Calculated properties

MoO$_{2}$F$_{2}$ (R3c); r2SCAN meta-GGA; mean atomic volume: 15.4 Å³/atom
Ca$_{2}$Lu$_{2}$TaN$_{5}$ (C2); r2SCAN meta-GGA; mean atomic volume: 13.3 Å³/atom
CrRh$_{3}$ (P6$_{3}$/mmc); r2SCAN meta-GGA; mean atomic volume: 13.5 Å³/atom
Po$_{2}$Te (P$\bar{3}$m1); rev-vdW-DF2; mean atomic volume: 35.5 Å³/atom
post-perovskite CaTiO$_{3}$; r2SCAN meta-GGA; mean atomic volume: 11.0 Å³/atom; vs measured: CaTiO3 (Pnma): volume 11.18 Å³/atom (298 K, diffraction)
Ta$_{3}$Co$_{2}$Ni$_{4}$Zn$_{3}$ (P$\bar{3}$m1); r2SCAN meta-GGA; mean atomic volume: 12.9 Å³/atom
CrVO4 (Cmmm); r2SCAN meta-GGA; mean atomic volume: 9.6 Å³/atom; vs measured: CrVO4 (Cmcm): volume 11.38 Å³/atom (diffraction)
Ba$_{3}$SnS (Pnma); r²SCAN+rVV10; mean atomic volume: 41.4 Å³/atom
Ti$_{2}$ZnN MAX phase; r2SCAN meta-GGA; mean atomic volume: 13.0 Å³/atom
rutile-type ZrO$_{2}$; r2SCAN meta-GGA; mean atomic volume: 12.9 Å³/atom; vs measured: ZrO2 (P21/c): volume 11.72 Å³/atom (diffraction)
Rb$_{2}$GaTi(AsO$_{4}$)$_{3}$ (Cc), no spin; r2SCAN meta-GGA; mean atomic volume: 14.8 Å³/atom
MnFe3Ni4 (I4/mmm); r2SCAN meta-GGA; mean atomic volume: 11.5 Å³/atom